DFT results

Compound, Symmetry, Case, measured, Theory, Remark, Result
ZnRa2SO6, "Fm-3m, cubic", -, -, PBEsol, doubtful: two programs disagree under PBEsol; without LO-TO splitting, highest zone-center phonon 599 cm⁻¹
Mg2Cu2Al, Immm, -, -, r2SCAN, -, electron-phonon coupling constant λ 0.290; electrons' mean free path at 300 K 18.08 nm
Cu2HgSnSTe3, Cm, -, -, PET-OMat-S (machine-learned potential), -, bulk modulus 46 GPa
Ti2HfS5Se, "P3m1, trigonal", cell parameters taken from HfZr2S5Se, -, HSE06+D3(BJ), -, theoretical smallest direct gap 0.861 eV
L12 Pt3Cr, -, -1.5% isotropic strain within the (001) plane, "unstrained Pt3Cr (Pm-3m): ordered moment 2.88 μB (for Cr, polarized neutron diffraction)", PBEsol, -, "density of states within about 0.2 eV of the Fermi level 1.155 states/eV per atom; spin polarisation near the Fermi level 58.23 %; largest spin moment on one atom 2.647 μB; energy relative to the unstrained cell 8.135 meV/atom; mean in-plane stress, positive in tension -6.286 GPa"
ordered Sn0.8Ge0.1Si0.1, "I-4, tetragonal", -, -, LDA, -, formation energy 0.0 eV per atom
CaLu2AlO, P4/mmm, -, -, PBEsol, -, lowest optical phonon at the zone centre (negative if imaginary) 95.35 cm⁻¹; resistivity from phonons at 300 K (in the basal plane) 26.56 μΩ cm; resistivity from phonons at 300 K (along c) 31.84 μΩ cm; electron-phonon coupling constant λ 0.345; electrons' mean free path at 300 K 7.558 nm
ordered Ca0.25Ba0.75, "Fm-3m, cubic", -, -, SCAN, -, density of states within about 0.2 eV of the Fermi level 1.582 states/eV per atom; mean Fermi velocity 2.049 10⁵ m/s
Co, "Pm-3n, cubic", -, Co (Fm-3m): volume 11.13 Å³/atom (diffraction), HSE06, -, volume 12 Å³ per atom
Zr4AgSnC2, P-6m2, -, -, r2SCAN, -, resistivity from phonons at 300 K (in the basal plane) 33.45 μΩ cm; electrons' mean free path at 300 K 4.453 nm
ZrAuCuAl, F-43m, -, -, r2SCAN, -, lowest optical phonon at the zone centre (negative if imaginary) 101.6 cm⁻¹
AgLaO2, P63/mmc, -, -, r2SCAN, -, lowest optical phonon at the zone centre (negative if imaginary) -49.23 cm⁻¹; mean electronic relative permittivity 5.183; long-wavelength refractive index (mean over directions) 2.277; birefringence (extraordinary less ordinary index) -0.104
zirconium titanium platinum silicide Zr2TiPtSi4, "Pm, monoclinic", -, -, rMS-RPBEl, doubtful: it includes the strain energy of another functional's geometry, formation energy -0.7 eV per atom
intermetallic TaMo5, "Cmmm, orthorhombic", -, -, EAM (force field), without LO-TO splitting, highest zone-center phonon 273 cm⁻¹
HfSiC2, "P3m1, trigonal", uniaxially strained by -1% along [0001], -, OFR2, -, volume 13 Å³ per atom
PbFBr, "P21/m, monoclinic", -, -, r²SCAN+rVV10, -, highest zone-centre vibration of the computed cell 341.3 cm⁻¹